Simulation summary

We ran rVV10 on a neutral Te vacancy (site 2 of 2) in ThTe2I2 (C2/m) (30-atom cell, from the pure elements) and found that its energy of formation is 0.61 eV.
When Al2PAs (R3m) is calculated with PBEsol, the calculated width of the largest electronic gap close to EF is 1.295 eV and the calculated energy of the lowest unoccupied state relative to the highest occupied state is 1.295 eV.
When a neutral vacant H site in monoclinic H2MnO2 (C2/m, No. 12) (relative to the pure elements, supercell of 30 atoms) is calculated with LDA (remark: doubtful: it includes the strain energy of another functional's geometry), the energy of formation is 0.63 eV.
When a neutral In-on-Ga antisite (site 2 of 2) in trigonal In2GaP3 (P3m1, No. 156) (relative to the pure elements, supercell of 36 atoms) is calculated with r2SCAN, the energy of formation is 0.07 eV.
When AlGa3Sb4 (P-43m) is calculated with PBE0 (remark: doubtful: it includes the strain energy of another functional's geometry), the ΔH_mix relative to GaSb (F-43m) and AlSb (F-43m) is 0.459 meV atom⁻¹.
When the (110) facet of tetragonal Ta2V (I4/mmm, No. 139) (11.2 Å slab) is calculated with PBEsol, the WF is 4.80 eV.
When rhombohedral MgPbSeTe (R3m, No. 160) is calculated with PBE (remark: without LO-TO splitting), the top zone-centre optical mode is 193 cm⁻¹.
As measured, bulk AgInSe2 (chalcopyrite, I-42d) has a band gap of 1.24 eV (direct). We ran HSE06 on the (110) facet of chalcopyrite AgInSe2 (8.8 Å slab) and found that its calculated VBM–CBM gap is 1.87 eV.
In experiments on TaC (Fm-3m), the volume is 11.04 Å³/atom (diffraction). We ran optB88-vdW on B1 TaC and found that its mean atomic volume is 11.1 Å³/atom.
When the (001) facet of rock salt CaSe (Fm-3m, No. 225) (11.8 Å slab) is calculated with PBEsol, the ionisation energy is 4.80 eV.
When monoclinic AlW2Mo3 (Pm, No. 6) is calculated with LDA, the calculated VBM–CBM gap is 0.00 eV.
When Ga5N2PAs2 (Cm) is calculated with PBE, the lattice constant a is 19.14 Å, the cell parameter along the b axis is 3.692 Å, the lattice constant c is 5.201 Å, the crystallographic density Dx is 5.233 g/cc, the average nearest-neighbor distance is 2.138 Å and the β (conventional cell) is 105.7 degrees.
When a neutral vacant S site in rhombohedral Co3Sn2S2 (R-3m, No. 166) (relative to the pure elements, supercell of 28 atoms) is calculated with revPBE (remark: doubtful: it includes the strain energy of another functional's geometry), the energy of formation is 1.82 eV.
When triclinic CoRu7Ge4Si4 (P1, No. 1) (two solute atoms near each other) is calculated with LDA (remark: doubtful: the moment doesn't fit the electron count, so bands are partly filled on this k-mesh), the net magnetic moment of the simulation cell (spin only) is 1.324 Bohr magnetons and the largest local spin magnetic moment μ_spin is 0.537 Bohr magnetons.
We ran r2SCAN on Al substituting for Sn in SnSe2O6 (Pa-3) (1 in 4) and found that its lattice constant a is 8.137 Å, its ⟨d⟩ from the doped site to its 6 NNs is 1.889 Å and its atomic volume change ΔΩ/Ω0 is -3.409 %.
When a neutral vacant Zn site in orthorhombic ordered Mg0.5Cd0.25Zn0.25O (Pmm2, No. 25) (32 atoms/cell) is calculated with r2SCAN (remark: doubtful: the moment doesn't fit the electron count, so bands are partly filled on this k-mesh), the net magnetic moment of the simulation cell (spin only) is 1.85 Bohr magnetons and the largest local spin magnetic moment μ_spin is 0.203 Bohr magnetons.
In experiments on BeSiN2 (Pna21), the volume is 8.36 Å³/atom (diffraction). When chalcopyrite BeSiN2 (I-42d, No. 122) is calculated with SevenNet-0 (machine-learned potential), the mean atomic volume is 8.5 Å³/atom.
When orthorhombic WCoSi (Pnma, No. 62) is calculated with PBE (remark: doubtful: it includes the strain energy of another functional's geometry), the E_f is -0.36 eV/atom.
We ran r2SCAN on orthorhombic Ti2N2O (Cmc21, No. 36) (remark: doubtful: it includes the strain energy of another functional's geometry) and found that its E_f is -2.04 eV/atom.
When a neutral Sn-on-Ge antisite in SnGeO2 (P4/nmm) (32-atom cell) is calculated with rev-vdW-DF2, the average outward breathing displacement of the defect's nearest neighbours is 0.075 Å and the largest displacement of a host atom is 0.076 Å.
We ran PBEsol on the (11-20) facet of rhombohedral ordered LiTa0.5Nb0.5O3 (R-3, No. 148) (5.2 Å slab) (remark: doubtful: the cells may differ in a second way, such as a distortion that only some of them made, so their differences needn't come from the stated change) and found that its electron affinity (EA) is 3.03 eV.
We ran PBE on the (11-20) facet of rhombohedral SrSi2 (R-3m, No. 166) (3.9 Å slab) (remark: doubtful: it includes the strain energy of another functional's geometry) and found that its surface energy σ is 0.75 J/m².
When the (10-10) surface of ZrSiC2 (P63mc) (5.7 Å film) is calculated with PBEsol, the electron affinity (EA) is 2.96 eV.
When orthorhombic TiNiSi is calculated with PW91 (remark: doubtful: it includes the strain energy of another functional's geometry), the E_f is -0.84 eV/atom.